DFT results

Fe6PtGe (space group P4/mmm) was studied in r²SCAN (remark: doubtful: it includes the strain energy of another functional's geometry), where its enthalpy of formation equals -0.1 eV atom⁻¹.
Experimentally, CaBr2 (Pnnm) has a volume of 32.74 Å³/atom (diffraction). Within GGA-PBEsol, CaBr2 (calcium bromide) (space group Pnma) is found to have a volume of 33 A^3/atom.